Q: What does r2SCAN0 give for AgPd(IO$_3$)$_3$ (P-1)?
A: The theoretical least direct gap is 4.57 eV.

Q: What does HLE17 give for NaGe$_3$P$_3$ (Pmc2$_1$) (using the r²SCAN-relaxed structure)?
A: The theoretical least direct gap is 1.98 eV.

Q: What does HSE06+D3 give for 1T-tin(IV) selenide?
A: The theoretical least direct gap is 1.83 eV.
Measurements on it find a smallest direct gap of 1.62 eV (optical measurement).

Q: What does mBJ give for Ba3Gd2P4S16 (Pbcn) (on the r2SCAN structure)?
A: The theoretical least direct gap is 1.58 eV.

Q: What does HSE give for Rb$_3$Sb$_2$Br$_9$ (P-3m1)?
A: The theoretical least direct gap is 2.52 eV.
In experiments on Rb3Sb2Br9 (P-3m1), the optical gap is 2.48 eV (at an unstated temperature).

Task: estimate the PBE0 result for delafossite cuprous aluminate (R-3m).
Answer: theoretical least direct gap 4.70 eV

Task: estimate the HSEsol result for PbVO$_2$(SeO$_3$)F (Pbca).
Answer: theoretical least direct gap 4.11 eV

Task: estimate the PBE0 result for Li$_2$In$_2$GeSe$_6$ (Cc).
Answer: theoretical least direct gap 2.86 eV
Experimentally, it has a band gap of 2.3 eV.

Q: What does G0W0 from r2SCAN, plus r2SCAN's shift by spin-orbit coupling give for tetragonal bismuth oxide bromide (cell and ions relaxed in r2SCAN+rVV10)?
A: The theoretical least direct gap is 3.51 eV.
Experiment gives it a smallest direct gap of 3.0 eV (293 K, optical absorption).

Task: estimate the vdW-DF2 result for RbTbSe$_2$ (R-3m) (remark: 4f levels left out).
Answer: theoretical least direct gap 2.52 eV

Q: What does r2SCAN0 give for eitelite Na$_2$Mg(CO$_3$)$_2$?
A: The theoretical least direct gap is 8.05 eV.

Q: What does B3LYP give for defect chalcopyrite mercury thiogallate (I-4)?
A: The theoretical least direct gap is 2.69 eV.
In experiments on HgGa2S4 (I-4), the smallest direct gap is 2.85 eV (single crystal, 300 K, approximate, onset of direct transitions, Schottky barrier photosensitivity spectrum).